Calculated properties

When α-titanium (P6₃/mmc) is calculated with PBE, the crystal density is 4.567 g/cm^3, the avg. NN distance rNN is 2.879 Å, the a-axis lattice constant is 2.940 Å, the unit-cell edge length c is 4.651 Å and the shortest interatomic distance involving Ti is 2.879 Å. Experiment gives Ti (P63/mmc) a density of 4.5 g/cm³ (α, hexagonal) and a = 2.95 Å (α, 298 K).
When YCu3Te3 (R-3) is calculated with PBEsol, the crystal density is 6.906 g/cm^3, the avg. NN distance rNN is 2.624 Å, the a-axis lattice constant is 7.308 Å, the unit-cell edge length c is 20.66 Å and the average of the 4 shortest interatomic distances from the Te site is 2.616 Å. Experiment gives YCu3Te3 (trigonal, P-3) a density of 6.4 g/cm³ (directly measured, not X-ray).
When Ta3NbIr8 (P3m1) is calculated with PBEsol, the crystal density is 19.19 g/cm^3, the avg. NN distance rNN is 2.618 Å, the a-axis lattice constant is 5.126 Å, the unit-cell edge length c is 8.265 Å and the average of the 6 shortest interatomic distances from the Ir site is 2.563 Å.
When antifluorite diberyllium carbide (under biaxial strain of +0.8% in the (110) plane) is calculated with PBEsol, the crystal density is 2.447 g/cm^3, the avg. NN distance rNN is 1.871 Å, the shortest Be nearest-neighbour distance is 1.871 Å, the maximum distance from Be to its first-shell neighbors is 1.884 Å and the strain along the (110) plane normal is -0.166 %. When unstrained Be2C (antifluorite, Fm-3m) is measured, the density is 2.43 g/cm³.
We ran PBE on hcp nickel and found that its crystal density is 8.932 g/cm^3, its avg. NN distance rNN is 2.485 Å, its a-axis lattice constant is 2.485 Å, its unit-cell edge length c is 4.080 Å and its shortest interatomic distance involving Ni is 2.485 Å. In experiments on it, a = 2.5, c = 4.09 Å (α, hcp). In experiments on Ni (fcc, Fm-3m), the density is 8.8 g/cm³ (298 K).
When ordered AgCl₀.₅I₀.₅ (Amm2) is calculated with rev-vdW-DF2, the crystal density is 6.514 g/cm^3, the avg. NN distance rNN is 2.885 Å, the a-axis lattice constant is 4.059 Å, the b-axis lattice constant is 3.922 Å, the unit-cell edge length c is 12.11 Å and the Ag-site bond distance averaged over the first neighbor shell is 3.050 Å.
We ran PBEsol on the Fe-Mn-Ni compound FeMnNi (P3m1) and found that its crystal density is 9.222 g/cm^3, its avg. NN distance rNN is 2.369 Å, its a-axis lattice constant is 2.427 Å, its unit-cell edge length c is 5.982 Å and its average of the 12 shortest interatomic distances from the Mn site is 2.420 Å.
We ran PBE on Cd3SSeTe (P3m1) and found that its crystal density is 5.216 g/cm^3, its avg. NN distance rNN is 2.659 Å, its a-axis lattice constant is 4.417 Å, its unit-cell edge length c is 10.85 Å and its average of the 4 shortest interatomic distances from the Cd site is 2.712 Å.
We ran PBE on HfC (P63mc) and found that its crystal density is 10.03 g/cm^3, its avg. NN distance rNN is 2.161 Å, its a-axis lattice constant is 3.665 Å, its unit-cell edge length c is 10.85 Å and its average of the 4 shortest interatomic distances from the Hf site is 2.181 Å. Experimentally, HfC (cubic, Fm-3m) has a density of 12.76 g/cm³ (theoretical (fully dense)).
When rock-salt calcium monotelluride (Fm-3m) (uniaxial [001] strain of +2%) is calculated with PBEsol, the crystal density is 4.389 g/cm^3, the avg. NN distance rNN is 3.142 Å, the shortest Ca nearest-neighbour distance is 3.142 Å, the maximum distance from Ca to its first-shell neighbors is 3.213 Å and the average Poisson strain is -0.251 %. Experimentally, unstrained CaTe (B1, Fm-3m) has a density of 4.33 g/cm³.
We ran PBEsol on ilmenite-type zinc tin trioxide (remark: doubtful) and found that its crystal density is 6.739 g/cm^3, its avg. NN distance rNN is 2.031 Å and its shortest interatomic distance involving Sn is 2.048 Å.
When lead niobium oxide (PbNbO₃) (Pm-3m) is calculated with r2SCAN, the crystal density is 8.648 g/cm^3, the avg. NN distance rNN is 2.197 Å, the a-axis lattice constant is 4.058 Å and the average of the 6 shortest interatomic distances from the Nb site is 2.029 Å.
When A15 V₃Pb (Pm-3n) is calculated with r2SCAN, the crystal density is 9.588 g/cm^3, the avg. NN distance rNN is 2.572 Å, the a-axis lattice constant is 4.996 Å and the average of the 12 shortest interatomic distances from the Pb site is 2.793 Å. As measured, it has a = 4.937 Å (A15).
We ran PBEsol on LuCu2Tl (Fm-3m) and found that its crystal density is 12.31 g/cm^3, its avg. NN distance rNN is 2.810 Å, its a-axis lattice constant is 6.490 Å and its average of the 8 shortest interatomic distances from the Tl site is 2.810 Å.
We ran PBE on the Ti-Nb compound Ti₅Nb (Pmmm) and found that its crystal density is 5.263 g/cm^3, its avg. NN distance rNN is 2.884 Å, its a-axis lattice constant is 2.946 Å, its b-axis lattice constant is 3.988 Å, its unit-cell edge length c is 8.926 Å and its average of the 12 shortest interatomic distances from the Ti site is 2.910 Å.
We ran rev-vdW-DF2 on VWSe₂Te₂ (P-6m2) and found that its crystal density is 7.967 g/cm^3, its avg. NN distance rNN is 2.623 Å, its a-axis lattice constant is 3.440 Å, its unit-cell edge length c is 13.18 Å and its average of the 6 shortest interatomic distances from the V site is 2.523 Å.
When HTaO₃ (R3c) is calculated with PBE, the crystal density is 8.350 g/cm^3, the avg. NN distance rNN is 1.572 Å, the a-axis lattice constant is 4.684 Å, the unit-cell edge length c is 14.44 Å and the average of the 6 shortest interatomic distances from the H site is 2.181 Å.
We ran PBE on CdBe3S2Se2 (P3m1) and found that its crystal density is 4.041 g/cm^3, its avg. NN distance rNN is 2.197 Å, its a-axis lattice constant is 3.714 Å, its unit-cell edge length c is 12.44 Å and its average of the 4 shortest interatomic distances from the Be site is 2.231 Å.
We ran PBEsol on In2CS (P3m1) (remark: doubtful) and found that its crystal density is 5.517 g/cm^3.
When molybdenum vanadium telluride (MoVTe₄) (P-6m2) is calculated with rev-vdW-DF2, the crystal density is 7.221 g/cm^3, the avg. NN distance rNN is 2.717 Å, the a-axis lattice constant is 3.559 Å, the unit-cell edge length c is 13.78 Å and the average of the 3 shortest interatomic distances from the Te site is 2.717 Å.
We ran PBEsol on titanium(III) phosphide (Fm-3m) and found that its crystal density is 4.366 g/cm^3, its avg. NN distance rNN is 2.466 Å, its a-axis lattice constant is 4.932 Å and its average of the 6 shortest interatomic distances from the P site is 2.466 Å. As measured, TiP (phase not stated) has a density of 4.08 g/cm³ (hexagonal).
When ordered MnS₀.₅Se₀.₅ (R-3m) (alternating spin-up and spin-down (10-10) planes) is calculated with PBE, the crystal density is 5.059 g/cm^3 and the avg. NN distance rNN is 2.576 Å.
When the Ca-Pd compound CaPd₅ (P6/mmm) is calculated with PBE, the crystal density is 8.600 g/cm^3, the avg. NN distance rNN is 2.756 Å, the a-axis lattice constant is 5.347 Å, the unit-cell edge length c is 4.462 Å and the Pd-site bond distance averaged over the first neighbor shell is 2.700 Å. As measured, it has a = 5.147, c = 4.224 Å (diffraction).
We ran r2SCAN on potassium lanthanum ruthenium oxide (KLaRu₂O₆) (Imm2) and found that its crystal density is 6.506 g/cm^3, its avg. NN distance rNN is 2.080 Å, its a-axis lattice constant is 5.546 Å, its b-axis lattice constant is 7.813 Å, its unit-cell edge length c is 5.609 Å and its average of the 5 shortest interatomic distances from the K site is 2.627 Å.
We ran r2SCAN on potassium bismuth titanium oxide (KBiTi₂O₆) (Fm-3m) and found that its crystal density is 6.197 g/cm^3, its avg. NN distance rNN is 2.107 Å, its a-axis lattice constant is 7.783 Å and its average of the 12 shortest interatomic distances from the Bi site is 2.752 Å. As measured, K0.5Bi0.5TiO3 (alloy, tetragonal, P4mm) has a density of 5.77 g/cm³ (ceramic, 298 K, X-ray density, powder XRD Rietveld).
We ran PBEsol on cadmium metastannate (R32) and found that its crystal density is 7.150 g/cm^3, its avg. NN distance rNN is 2.115 Å, its a-axis lattice constant is 5.581 Å, its unit-cell edge length c is 14.42 Å and its average of the 6 shortest interatomic distances from the Cd site is 2.331 Å. In experiments on CdSnO3 (perovskite type, Pnma), the density is 7.615 g/cm³ (X-ray cell volume).
When sodium lead iodide (NaPbI₃) (Pm-3m) is calculated with PBEsol, the crystal density is 4.255 g/cm^3, the avg. NN distance rNN is 3.357 Å, the a-axis lattice constant is 6.201 Å and the average of the 12 shortest interatomic distances from the Na site is 4.385 Å.
When the Ti-W-Ni compound TiWNi₄ (F-43m) is calculated with PBE, the crystal density is 10.39 g/cm^3, the avg. NN distance rNN is 2.495 Å, the a-axis lattice constant is 6.681 Å and the average of the 6 shortest interatomic distances from the Ni site is 2.362 Å.
We ran PBEsol on orthorhombic copper germanium selenide and found that its crystal density is 5.674 g/cm^3 and its avg. NN distance rNN is 2.378 Å. Experimentally, it has a density of 5.57 g/cm³.
We ran PBE on fluorite cadmium difluoride (Fm-3m) and found that its crystal density is 6.066 g/cm^3, its avg. NN distance rNN is 2.374 Å, its a-axis lattice constant is 5.482 Å and its average of the 8 shortest interatomic distances from the Cd site is 2.374 Å. Measurements on it find a density of 6.33 g/cm³ (298 K) and a = 5.389 Å (fluorite).
When ordered Sn₀.₅Si₀.₅C (P3m1) (P3m1 ordering, 12% unlike pairs) is calculated with PBE, the crystal density is 5.297 g/cm^3, the avg. NN distance rNN is 1.996 Å, the a-axis lattice constant is 3.349 Å and the unit-cell edge length c is 22.05 Å.
We ran PBEsol on the Pd-Au-In compound Pd₂AuIn₂ (P3m1) and found that its crystal density is 11.27 g/cm^3, its avg. NN distance rNN is 2.666 Å, its a-axis lattice constant is 4.458 Å, its unit-cell edge length c is 5.471 Å and its average of the 11 shortest interatomic distances from the Pd site is 2.828 Å.